Calculated properties

compound & space group & case & method & mean atomic volume [Å^3/atom] & observed \\
\hline
NiAs-type MoN & - & - & PBEsol & 9.8 & MoN (P63mc): volume = 10.01 Å³/atom (diffraction) \\
monoclinic Au$_9$HgSn$_2$ & #5 & biaxially strained by +2% in the (001) plane & r²SCAN & 19.1 & - \\
orthorhombic TaW$_2$CN$_2$ & #38 & - & PET-OMat-S (machine-learned potential) & 10.7 & - \\
trigonal ordered Cd$_{0.5}$Hg$_{0.5}$Se & #156 & - & PBEsol & 28.6 & - \\
tetragonal HfSn$_3$O$_8$ & #115 & 16 GPa & PBE & 10.8 & - \\
Hf3Zr3Al6C10 & P-3m1 & -1% uniaxial strain along [0001] & PET-OMAD-S (machine-learned potential) & 11.8 & - \\
trigonal YbReMnSb$_2$ & #156 & - & PBE & 23.1 & - \\
monoclinic RuNiSi$_2$ & #4 & biaxially strained by -0.8% in the (100) plane & PBE & 12.2 & - \\
fcc Cu & - & - & revPBE & 12.3 & volume = 11.60 Å³/atom (diffraction) \\
LuInGaAlO6 & Cm & - & MACE-MPA-0 (machine-learned potential) & 11.9 & - \\
cubic ordered Ta$_{0.5}$Nb$_{0.5}$Co$_3$ & #225 & - & MACE-MPA-0 (machine-learned potential) & 12.2 & - \\
Al3Nb3As8 & P-6 & - & PBEsol & 23.0 & - \\
orthorhombic WNbIr$_2$O$_8$ & #47 & - & PBE & 11.4 & - \\
rhombohedral Ge$_2$Si$_3$C$_3$Sn$_2$ & #160 & biaxially strained by +1% in the (0001) plane & LDA & 16.3 & - \\
rhombohedral CuIn & #166 & - & PBE & 18.6 & - \\
orthorhombic CuSeO$_4$ & #63 & - & RPBE & 13.2 & - \\
Mg2ZnO3 & P-3m1 & - & PBEsol+D3(BJ) & 9.2 & - \\
cubic SrTiO$_3$ & - & +2% axial strain in the [001] direction & rigid-ion Morse (force field) & 12.2 & unstrained SrTiO3 (Pm-3m): volume = 11.91 Å³/atom (diffraction) \\
monoclinic ordered Hf$_{0.5}$Ti$_{0.5}$O$_2$ & #14 & - & SevenNet-l3i5 (machine-learned potential) & 11.7 & - \\
AsFeO3 & R3m & - & SevenNet-0 (machine-learned potential) & 13.9 & - \\
orthorhombic ordered Ge$_{0.25}$Si$_{0.75}$C & #25 & - & r2SCAN+D3(BJ) & 10.6 & - \\
tetragonal LaLiGa$_3$ & #119 & - & LDA & 18.8 & - \\
monoclinic HfZr$_5$N$_6$ & #8 & biaxially strained by -0.8% in the (001) plane & PET-MAD-S 1.6 (machine-learned potential) & 11.8 & - \\
gamma-SnF$_2$ & #92 & biaxially strained by -1% in the (001) plane & PBEsol & 17.1 & unstrained SnF2 (P212121): volume = 18.11 Å³/atom (diffraction) \\